| compound | space group | system | functional | remark | formation enthalpy [eV per atom] | expt. |
|---|---|---|---|---|---|---|
| Zn2Zr3La2 | #160 | - | r²SCAN+SOC | doubtful: it includes the strain energy of another functional's geometry | -0.10 | - |
| MgCd2Te3 | Cc | - | HSE | - | -0.73 | - |
| Mg2Si | P-62m | - | r²SCAN+rVV10 | doubtful: it includes the strain energy of another functional's geometry | -0.11 | Mg2Si (Fm-3m): formation enthalpy = -67 kJ/mol |
| Rh2Co3Cr2V | #12 | - | SOGGA11 | doubtful: it includes the strain energy of another functional's geometry | -0.04 | - |
| CuLaSrTe3 | #11 | - | GGA-PBEsol | - | -1.22 | - |
| AlFeCrW | #216 | - | OFR2 | doubtful: it includes the strain energy of another functional's geometry | -0.08 | - |
| Al4Cu2Fe | #139 | - | MACE-MPA-0 (machine-learned potential) | - | -0.27 | - |
| ZrHf2S4Se2 | #5 | two-dimensional crystal, 1 layer | rVV10 | - | -1.47 | - |
| Zn6CuHf2 | #164 | - | PET-OMat-S (machine-learned potential) | - | -0.14 | - |
| Ni3V | #59 | - | MS1 | doubtful: it includes the strain energy of another functional's geometry | -0.23 | - |
| Ga3Pd2RhY3 | #189 | - | rVV10 | doubtful: it includes the strain energy of another functional's geometry | -0.84 | - |
| HgNaRbF6 | #149 | - | r²SCAN+SOC | - | -1.90 | - |
| SnPb2CaTe4 | #10 | - | HSE | - | -0.75 | - |
| SnPb2Se3 | #12 | - | OFR2 | doubtful: it includes the strain energy of another functional's geometry | -0.56 | - |
| Hf2CSi | P63/mmc | - | r²SCAN | - | -0.87 | - |
| Zn2La3Sr | #123 | - | HSE | doubtful: it includes the strain energy of another functional's geometry | -0.19 | - |
| CuIr2Zr | #123 | - | mBEEF | - | -0.57 | - |
| BaGaAl | P-6m2 | - | GGA-PBEsol | - | -0.35 | - |
| AgGeSiP3 | Cm | - | r²SCAN+SOC | doubtful: it includes the strain energy of another functional's geometry | -0.08 | - |
| TaSi2C3 | #119 | - | MS1 | doubtful: it includes the strain energy of another functional's geometry | 0.14 | - |
| Ca2PN3 | Cmce | - | DFT-LDA | doubtful: it includes the strain energy of another functional's geometry | -1.51 | - |
| PtNi2Co21 | #71 | - | SevenNet-l3i5 (machine-learned potential) | - | -0.01 | - |
| Ga3Y10As3 | #189 | - | SCAN+rVV10 | doubtful: it includes the strain energy of another functional's geometry | -0.97 | - |
| Cs2CaZn2Se3S | Cm | - | GGA-PBEsol | - | -1.22 | - |
| Au4RhSc5 | #123 | - | r²SCAN | - | -0.90 | - |
| GaBi3O6 | #14 | - | r²SCAN | - | -1.38 | - |
| Al5NAs4 | #8 | - | PET-MAD-S 1.6 (machine-learned potential) | - | -0.63 | - |
| Ni3K2Se4 | #70 | - | GGA-PBEsol | - | -0.62 | - |
| Ca2Sr5 | #15 | - | SOGGA | doubtful: it includes the strain energy of another functional's geometry | 0.02 | - |
| ZnAu3 | #166 | - | r²SCAN+SOC | doubtful: it includes the strain energy of another functional's geometry | -0.09 | - |
| ScCuIn | P-62m | - | vdW-DF2 | doubtful: it includes the strain energy of another functional's geometry | -0.23 | - |
| HfZr3P3O | Immm | - | GGA-PBEsol | - | -1.55 | - |